{"formula": "ordered In₀.₂₅Ga₀.₇₅Sb", "sg": "Pm, monoclinic", "case": "-3% strain applied along the [001] axis", "xc": "PBE", "a-axis lattice constant [Å]": 7.368, "lattice parameter b [Å]": 4.504, "unit-cell parameter c [Å]": 7.496, "ρ_calc [g/cc]": 5.413, "⟨dNN⟩ [Å]": 2.688, "minimum first-shell distance around Sb [Å]": 2.639}
{"formula": "MnCoNi₆", "sg": "Pmm2, orthorhombic", "xc": "PBEsol", "a-axis lattice constant [Å]": 4.009, "lattice parameter b [Å]": 4.935, "unit-cell parameter c [Å]": 4.288, "ρ_calc [g/cc]": 9.122, "⟨dNN⟩ [Å]": 2.439}
{"formula": "ordered GeS₀.₂₅Se₀.₇₅", "sg": "Pm, monoclinic", "xc": "rev-vdW-DF2", "a-axis lattice constant [Å]": 4.369, "lattice parameter b [Å]": 3.843, "unit-cell parameter c [Å]": 10.93, "ρ_calc [g/cc]": 5.063, "⟨dNN⟩ [Å]": 2.541, "conventional-cell β [deg]": 90.33}
{"formula": "In₅Al₂N₇", "sg": "C2, monoclinic", "case": "(001) in-plane biaxial strain of -1.6%", "xc": "PBEsol", "a-axis lattice constant [Å]": 10.59, "lattice parameter b [Å]": 4.724, "unit-cell parameter c [Å]": 7.711, "ρ_calc [g/cc]": 6.318, "⟨dNN⟩ [Å]": 1.997, "minimum first-shell distance around In [Å]": 2.126}
{"formula": "CuPt-ordered In₀.₅Ga₀.₅Sb", "sg": "R3m, rhombohedral", "xc": "PBEsol", "a-axis lattice constant [Å]": 4.467, "unit-cell parameter c [Å]": 21.95, "ρ_calc [g/cc]": 5.622, "⟨dNN⟩ [Å]": 2.695}
{"formula": "hexagonal LiO", "sg": "P63/mmc", "case": "-0.5% uniaxial strain along [11-20]", "xc": "PBEsol", "a-axis lattice constant [Å]": 3.125, "unit-cell parameter c [Å]": 7.561, "ρ_calc [g/cc]": 2.390, "⟨dNN⟩ [Å]": 1.785, "minimum first-shell distance around O [Å]": 1.531, "maximum distance from O to its first-shell neighbors [Å]": 1.531, "experiment": "unstrained LiO (P63/mmc): a = 3.142, c = 7.65 Å (experimental geometry quoted from Föppl), density 2.31 g/cm³"}
{"formula": "Ti₂TaC₂Si", "sg": "P6₃mc, hexagonal", "xc": "PBE", "a-axis lattice constant [Å]": 3.093, "unit-cell parameter c [Å]": 17.84, "ρ_calc [g/cc]": 7.389, "⟨dNN⟩ [Å]": 2.235, "minimum first-shell distance around Ti [Å]": 2.109, "maximum distance from Ti to its first-shell neighbors [Å]": 2.199}
{"formula": "Co₃Ni₂Si₁₀", "sg": "C2/m, monoclinic", "case": "-3% strain applied along the [100] axis", "xc": "r²SCAN", "a-axis lattice constant [Å]": 12.12, "lattice parameter b [Å]": 3.784, "unit-cell parameter c [Å]": 9.213, "ρ_calc [g/cc]": 5.125, "⟨dNN⟩ [Å]": 2.269, "minimum first-shell distance around Co [Å]": 2.256}
{"formula": "YErV₂O₈", "sg": "I-4, tetragonal", "case": "(001) in-plane biaxial strain of +3%", "xc": "PBEsol", "a-axis lattice constant [Å]": 5.155, "unit-cell parameter c [Å]": 10.79, "ρ_calc [g/cc]": 5.629, "⟨dNN⟩ [Å]": 1.835, "minimum first-shell distance around Er [Å]": 2.328, "maximum distance from Er to its first-shell neighbors [Å]": 2.416}
{"formula": "Li₂CuBi", "sg": "Fm-3m, cubic", "case": "P = 12 GPa", "xc": "PBEsol", "a-axis lattice constant [Å]": 6.038, "ρ_calc [g/cc]": 8.642, "⟨dNN⟩ [Å]": 2.615, "minimum first-shell distance around Li [Å]": 2.615, "maximum distance from Li to its first-shell neighbors [Å]": 2.615, "volume change [%]": -16.25}
{"formula": "MgGeN₂", "sg": "R3m, rhombohedral", "case": "P = 5 GPa", "xc": "PBEsol", "a-axis lattice constant [Å]": 3.168, "unit-cell parameter c [Å]": 16.07, "ρ_calc [g/cc]": 4.456, "⟨dNN⟩ [Å]": 1.869, "volume change [%]": -3.232, "experiment": "MgGeN2 (Pna21) at ambient pressure: density 4.41 g/cm³ (X-ray density, X-ray powder diffraction)"}
{"formula": "CaCdF₂I₂", "sg": "R-3m, rhombohedral", "xc": "PBE", "a-axis lattice constant [Å]": 5.926, "unit-cell parameter c [Å]": 21.17, "ρ_calc [g/cc]": 3.438, "⟨dNN⟩ [Å]": 2.369}
{"formula": "VTaC₂", "sg": "R-3m, rhombohedral", "xc": "PBEsol", "a-axis lattice constant [Å]": 3.056, "unit-cell parameter c [Å]": 14.77, "ρ_calc [g/cc]": 10.67, "⟨dNN⟩ [Å]": 2.134}
{"formula": "Mg₂SnSiN₄", "sg": "I-4, tetragonal", "case": "P = 2 GPa", "xc": "PBEsol", "a-axis lattice constant [Å]": 4.692, "unit-cell parameter c [Å]": 8.755, "ρ_calc [g/cc]": 4.332, "⟨dNN⟩ [Å]": 1.878, "minimum first-shell distance around Sn [Å]": 2.057, "maximum distance from Sn to its first-shell neighbors [Å]": 2.057}
{"formula": "SrNi₅As₃", "sg": "Cmcm, orthorhombic", "xc": "PBE", "a-axis lattice constant [Å]": 3.767, "lattice parameter b [Å]": 12.24, "unit-cell parameter c [Å]": 11.92}
{"formula": "GeBi₄Te₇", "sg": "P-3m1, trigonal", "case": "(0001) in-plane biaxial strain of +1.5%", "xc": "rev-vdW-DF2", "a-axis lattice constant [Å]": 4.461, "unit-cell parameter c [Å]": 23.68, "ρ_calc [g/cc]": 7.331, "⟨dNN⟩ [Å]": 3.099, "minimum first-shell distance around Ge [Å]": 3.048, "maximum distance from Ge to its first-shell neighbors [Å]": 3.048, "experiment": "unstrained GeBi4Te7 (P-3m1): a = 4.36, c = 23.92 Å (powder XRD); unstrained GeBi4Te7 (trigonal, P-3m1): density 7.638 g/cm³ (calculated from lattice parameters)"}
{"formula": "ordered Ta₀.₅Nb₀.₅P", "sg": "Imm2, orthorhombic", "case": "(010) in-plane biaxial strain of -1.2%", "xc": "PBE", "a-axis lattice constant [Å]": 3.293, "lattice parameter b [Å]": 3.382, "unit-cell parameter c [Å]": 11.29, "ρ_calc [g/cc]": 8.872, "⟨dNN⟩ [Å]": 2.523, "minimum first-shell distance around Ta [Å]": 2.531}
{"formula": "SnW₂MoS₈", "sg": "P3m1, trigonal", "xc": "r²SCAN+D3(BJ)", "a-axis lattice constant [Å]": 3.270, "unit-cell parameter c [Å]": 24.58, "ρ_calc [g/cc]": 6.120, "⟨dNN⟩ [Å]": 2.447, "minimum first-shell distance around W [Å]": 2.429, "maximum distance from W to its first-shell neighbors [Å]": 2.429}
{"formula": "BiSbSe2I2", "sg": "Pmn21", "case": "-1.5% biaxial strain in the (010) plane", "xc": "PBE+D3(BJ)", "a-axis lattice constant [Å]": 4.089, "lattice parameter b [Å]": 8.728, "unit-cell parameter c [Å]": 10.33, "ρ_calc [g/cc]": 6.688, "⟨dNN⟩ [Å]": 2.870, "minimum first-shell distance around Sb [Å]": 2.643}
{"formula": "InAlO₃", "sg": "R3, rhombohedral", "case": "(0001) in-plane biaxial strain of -1.5%", "xc": "PBEsol", "a-axis lattice constant [Å]": 5.016, "unit-cell parameter c [Å]": 15.13, "ρ_calc [g/cc]": 5.736, "⟨dNN⟩ [Å]": 1.935, "minimum first-shell distance around Al [Å]": 1.866, "maximum distance from Al to its first-shell neighbors [Å]": 1.988}
{"formula": "zircon-type YAsO4", "sg": "I41/amd", "xc": "PBE", "a-axis lattice constant [Å]": 7.150, "unit-cell parameter c [Å]": 6.360, "ρ_calc [g/cc]": 4.654, "⟨dNN⟩ [Å]": 1.820, "minimum first-shell distance around Y [Å]": 2.324, "maximum distance from Y to its first-shell neighbors [Å]": 2.427, "experiment": "a = 7.039, c = 6.272 Å (chernovite, single crystal), density 4.866 g/cm³ (chernovite, single crystal, calculated from X-ray cell)"}
{"formula": "Pt₂PdNiSi₄", "sg": "Pm, monoclinic", "case": "(100) in-plane biaxial strain of +2%", "xc": "PBEsol", "a-axis lattice constant [Å]": 5.347, "lattice parameter b [Å]": 3.594, "unit-cell parameter c [Å]": 5.988, "ρ_calc [g/cc]": 9.632, "⟨dNN⟩ [Å]": 2.384, "minimum first-shell distance around Si [Å]": 2.352}
{"formula": "W4S5Se3", "sg": "Pm", "case": "Pm order with 35% unlike pairs", "xc": "PBE+D3(BJ)", "a-axis lattice constant [Å]": 5.539, "lattice parameter b [Å]": 3.199, "unit-cell parameter c [Å]": 12.40, "ρ_calc [g/cc]": 8.556, "⟨dNN⟩ [Å]": 2.439, "conventional-cell β [deg]": 90.02}
{"formula": "NaYBi6", "sg": "P4/mmm", "case": "+1.5% uniaxial strain along [001]", "xc": "PBEsol", "a-axis lattice constant [Å]": 4.788, "unit-cell parameter c [Å]": 10.14, "ρ_calc [g/cc]": 9.761, "⟨dNN⟩ [Å]": 3.385, "minimum first-shell distance around Na [Å]": 3.385, "maximum distance from Na to its first-shell neighbors [Å]": 3.499}